Relaxed structures from a DFT study of N on O's site in Dy2O3 (Ia-3)

They can include metastable forms and reference structures, such as a clean host or a free molecule. Learned potentials proposed many of the starting structures, and made any amorphous part.

A periodic cell (Dy32NO47, charge +4, net moment 1 μB), relaxed in HSE06 with forces of up to 0.48 eV/Å left:
80
Lattice="0 0 -10.5989 0 10.5989 0 10.5989 0 0" pbc="T T T"
Dy 7.967 7.627 -10.597
Dy 2.693 8.259 -10.562
Dy 5.295 0.013 -10.548
Dy 7.886 2.4 -10.53
Dy 0.017 5.324 -10.539
Dy 0.115 10.583 -10.509
O 3.784 1.387 -9.568
O 6.828 3.958 -9.564
O 9.144 9.27 -9.575
O 1.501 6.689 -9.542
O 9.561 1.528 -9.323
O 1.068 3.796 -9.233
O 6.361 6.817 -9.235
O 4.252 9.136 -9.218
O 6.676 1.09 -9.104
O 3.94 4.276 -9.117
O 9.235 6.363 -9.092
O 1.375 9.597 -9.048
Dy 5.313 2.705 -8.311
Dy 0.006 7.93 -8.299
Dy 3.017 0.017 -7.957
Dy 8.262 0.016 -7.99
Dy 2.337 5.324 -7.954
Dy 7.623 5.317 -7.952
Dy 0.006 2.692 -7.618
Dy 5.287 7.951 -7.642
O 9.231 4.251 -6.803
O 3.946 6.359 -6.792
O 6.656 9.569 -6.814
O 1.422 1.106 -6.669
O 4.32 1.523 -6.716
O 6.357 3.818 -6.675
O 1.062 6.84 -6.674
O 9.533 9.075 -6.643
O 9.144 1.331 -6.357
O 1.493 3.961 -6.352
O 6.82 6.694 -6.362
O 3.788 9.252 -6.357
Dy 2.858 2.445 -5.475
Dy 0.054 10.491 -5.526
Dy 7.871 8.233 -5.375
Dy 7.952 2.974 -5.317
Dy 5.336 5.334 -5.303
Dy 0.004 5.355 -5.349
Dy 2.678 7.626 -5.311
Dy 5.273 10.59 -5.34
O 6.709 1.379 -4.27
O 3.846 3.984 -4.271
O 9.13 6.796 -4.21
O 1.473 9.29 -4.243
O 9.66 3.78 -3.975
O 3.745 1.136 -3.865
O 4.285 6.836 -3.935
O 6.389 9.106 -3.943
O 6.719 4.254 -3.812
O 1.4 6.345 -3.808
O 9.402 9.862 -3.51
N 10.067 0.35 -3.023
Dy 5.281 2.711 -3.005
Dy 0.115 7.85 -2.913
Dy 3.042 5.346 -2.655
Dy 8.299 5.333 -2.664
Dy 7.341 0.008 -2.644
Dy 2.393 10.505 -2.581
Dy 0.057 2.888 -2.272
Dy 5.321 7.913 -2.296
O 9.428 0.809 -1.927
O 1.401 4.35 -1.489
O 6.711 6.343 -1.503
O 3.969 9.566 -1.501
O 6.394 1.531 -1.367
O 4.272 3.829 -1.38
O 9.581 6.768 -1.355
O 1.094 9.082 -1.312
O 1.479 1.426 -1.218
O 9.158 3.851 -1.09
O 3.833 6.699 -1.042
O 6.772 9.24 -1.024
Dy 2.68 3.014 -0.011
Dy 5.309 5.332 -0.001

A periodic cell (Dy32NO47, charge +5), relaxed in DD-RSH-CAM with forces of up to 0.16 eV/Å left:
80
Lattice="0 0 -10.5989 0 10.5989 0 10.5989 0 0" pbc="T T T"
Dy 5.305 5.338 -10.587
Dy 7.965 7.622 -10.588
Dy 2.69 8.255 -10.564
Dy 5.294 0.005 -10.526
Dy 7.872 2.42 -10.505
Dy 0.009 5.323 -10.513
Dy 0.15 10.586 -10.448
O 3.782 1.382 -9.581
O 6.815 3.966 -9.555
O 9.154 9.281 -9.586
O 1.495 6.694 -9.542
O 9.551 1.527 -9.317
O 1.071 3.794 -9.227
O 6.361 6.816 -9.229
O 4.243 9.124 -9.22
O 6.671 1.094 -9.098
O 3.93 4.274 -9.115
O 9.225 6.362 -9.087
O 1.376 9.597 -9.022
Dy 5.311 2.709 -8.305
Dy 0.001 7.913 -8.304
Dy 3.042 0.016 -7.96
Dy 8.252 0.013 -7.986
Dy 2.333 5.331 -7.952
Dy 7.618 5.312 -7.947
Dy 0.007 2.699 -7.615
Dy 5.275 7.938 -7.644
O 9.226 4.246 -6.798
O 3.935 6.356 -6.778
O 6.646 9.557 -6.82
O 1.45 1.118 -6.713
O 4.322 1.521 -6.723
O 6.357 3.812 -6.672
O 1.059 6.851 -6.666
O 9.508 9.052 -6.666
O 1.492 3.963 -6.351
O 6.803 6.678 -6.366
O 9.183 1.298 -6.321
O 3.776 9.25 -6.345
Dy 0.134 10.438 -5.642
Dy 2.867 2.457 -5.483
Dy 0.003 5.352 -5.359
Dy 7.849 8.205 -5.399
Dy 5.268 10.594 -5.359
Dy 7.956 2.969 -5.32
Dy 5.336 5.324 -5.302
Dy 2.688 7.614 -5.311
O 6.709 1.373 -4.262
O 3.855 3.976 -4.266
O 9.147 6.827 -4.194
O 1.427 9.296 -4.211
O 9.659 3.783 -3.976
O 3.754 1.139 -3.875
O 4.288 6.829 -3.93
O 6.385 9.103 -3.949
O 6.727 4.248 -3.819
O 1.413 6.321 -3.805
O 9.41 9.979 -3.524
N 9.988 0.352 -3.04
Dy 5.283 2.721 -3.002
Dy 0.153 7.782 -2.893
Dy 8.292 5.333 -2.66
Dy 3.067 5.342 -2.65
Dy 2.426 10.511 -2.578
Dy 7.244 10.594 -2.634
Dy 0.115 2.978 -2.271
Dy 5.323 7.893 -2.291
O 9.437 0.821 -2.053
O 1.423 4.396 -1.457
O 6.715 6.338 -1.492
O 3.98 9.562 -1.497
O 6.397 1.524 -1.357
O 4.278 3.832 -1.375
O 1.436 1.433 -1.256
O 9.583 6.755 -1.346
O 1.067 9.122 -1.321
O 9.171 3.833 -1.091
O 3.836 6.707 -1.04
O 6.766 9.234 -1.019
Dy 2.691 3.023 0.001

A periodic cell (Dy32NO47, charge +4, net moment 1 μB), relaxed in DD-RSH-CAM with forces of up to 0.14 eV/Å left:
80
Lattice="0 0 -10.5989 0 10.5989 0 10.5989 0 0" pbc="T T T"
Dy 5.305 5.336 -10.596
Dy 7.963 7.624 -10.593
Dy 2.695 8.259 -10.558
Dy 5.297 0.01 -10.55
Dy 7.883 2.404 -10.524
Dy 0.016 5.323 -10.538
Dy 0.112 10.579 -10.513
O 3.784 1.384 -9.569
O 6.822 3.959 -9.562
O 9.143 9.267 -9.572
O 1.499 6.69 -9.545
O 9.561 1.525 -9.324
O 1.071 3.797 -9.232
O 6.359 6.817 -9.232
O 4.253 9.135 -9.22
O 6.675 1.089 -9.106
O 3.937 4.274 -9.115
O 9.233 6.362 -9.093
O 1.376 9.596 -9.052
Dy 5.314 2.702 -8.312
Dy 0.01 7.93 -8.304
Dy 3.022 0.011 -7.957
Dy 8.26 0.016 -7.988
Dy 2.334 5.332 -7.958
Dy 7.619 5.317 -7.952
Dy 0.005 2.694 -7.616
Dy 5.28 7.949 -7.641
O 9.23 4.256 -6.801
O 3.945 6.354 -6.789
O 6.657 9.564 -6.816
O 1.424 1.108 -6.671
O 4.315 1.522 -6.719
O 6.351 3.821 -6.676
O 1.06 6.84 -6.674
O 9.529 9.075 -6.646
O 9.151 1.332 -6.357
O 1.497 3.96 -6.354
O 6.813 6.693 -6.364
O 3.79 9.251 -6.354
Dy 2.857 2.45 -5.476
Dy 0.06 10.484 -5.531
Dy 7.867 8.229 -5.379
Dy 7.952 2.977 -5.322
Dy 5.337 5.336 -5.299
Dy 0.009 5.355 -5.346
Dy 2.679 7.62 -5.316
Dy 5.276 10.592 -5.344
O 6.71 1.382 -4.266
O 3.847 3.982 -4.268
O 9.133 6.797 -4.213
O 1.468 9.289 -4.239
O 9.654 3.781 -3.974
O 3.757 1.136 -3.867
O 4.282 6.836 -3.933
O 6.394 9.109 -3.944
O 6.721 4.254 -3.813
O 1.402 6.35 -3.807
O 9.42 9.889 -3.503
N 10.064 0.35 -3.02
Dy 5.282 2.713 -2.998
Dy 0.113 7.851 -2.911
Dy 3.042 5.342 -2.653
Dy 8.294 5.338 -2.662
Dy 7.341 0.007 -2.643
Dy 2.393 10.51 -2.584
Dy 0.054 2.882 -2.268
Dy 5.324 7.914 -2.296
O 9.443 0.793 -1.938
O 1.398 4.342 -1.487
O 6.709 6.345 -1.498
O 3.969 9.565 -1.503
O 6.401 1.529 -1.366
O 4.273 3.833 -1.376
O 9.58 6.767 -1.353
O 1.097 9.085 -1.317
O 1.472 1.425 -1.219
O 9.154 3.853 -1.089
O 3.833 6.701 -1.046
O 6.774 9.241 -1.027
Dy 2.684 3.017 -0.011
